Crystal; Space group; Case; Functional; Result; experiment
Pt2Se3; R-3m; -; r2SCAN+rVV10; net magnetic moment μ 0.0 μ_B/atom; -
(101)-oriented TlCaPb2SnV3O12 surface; P-1, #2; -; r2SCAN meta-GGA; surface energy 0.4 J/m2; -
Sn2(OH)Cl2F3; P1, #1; -; the RPA on parting layers (on PBEsol's orbitals, with r2SCAN+rVV10's spacing and relaxation); RPA exfoliation energy 30.0 meV Å⁻²; -
Rh2ZnAl; Fm-3m; -; r2SCAN meta-GGA; net magnetic moment μ 0.0 μ_B/atom; -
K2Tl2V2O7; P-3m1, #164; -; HSE06 hybrid DFT; calculated E_gap 3.2 eV; -
(0001)-oriented Sc2Zr3C2O4 surface; P-3m1, #164; -; r2SCAN meta-GGA; surface energy 0.5 J/m2; -
Ti6RuTe2; P-62m, #189; -; r2SCAN meta-GGA; "shear elastic modulus 59 GPa; E 153 GPa"; -
EuCo5; Pnma; -; r2SCAN meta-GGA; "shear elastic modulus 41 GPa; E 110 GPa"; -
Al4As6O21; P-62c, #190; -; r2SCAN meta-GGA; "shear elastic modulus 15 GPa; E 41 GPa"; -
CoO2; Fd-3m, #227; -; r2SCAN meta-GGA; "maximum on-site magnetic moment 0.63 Bohr magnetons; volume magnetization μ0M 0.38 T; magnitude of the spin polarization at the Fermi level 100 %; ferromagnetic stabilization energy relative to the lowest competing magnetic order 23 meV per magnetic atom"; -
Ge2SeS; P-6; -; HSE06 hybrid DFT; "calculated direct band gap 1.59 eV; calculated band-gap energy (incl. SOC) 1.40 eV; volumetric mass density 3.33 g cm⁻³; energy relative to the most stable decomposition products 61 meV per atom"; Ge2SeS (alloy, Pnma): smallest direct gap = 1.38 eV (polarised absorption and photoreflectance), band gap = 1.28 eV (optical absorption)
Ag2GeTeO6; R3, #146; start: HSE06; G0W0 from HSE06 (with r2SCAN's spin-orbit coupling added); "lowest direct QP gap from one-shot GW on HSE06 with spin-orbit interaction included 2.82 eV; smallest vertical gap relative to the band gap Eg, both from HSE06-based G₀W₀ with spin-orbit effects included 0.03 eV"; -
antifluorite K2O; Fm-3m; -; r2SCAN meta-GGA; B0 32 GPa; -
dolomite (CaMg(CO3)2); -; -; r2SCAN meta-GGA; "volumetric mass density 2.88 g cm⁻³; energy relative to the most stable decomposition products -6 meV per atom; cohesive energy 5.93 eV per atom"; density = 2.85 g/cm³ (dolomite, 298 K)
(001)-oriented Mg3Pt17Ga4 surface; I4/mmm, #139; slab: large; r2SCAN meta-GGA; CO adsorption energy using the regularized-restored SCAN (r²SCAN) functional -0.38 eV; -
SrCa2O3; P-3m1; start: r²SCAN; G0W0 from r2SCAN; "G0W0-corrected r2SCAN minimum direct band gap 6.34 eV; energy of the minimum direct gap above Eg in r²SCAN-based G₀W₀ 0.33 eV"; -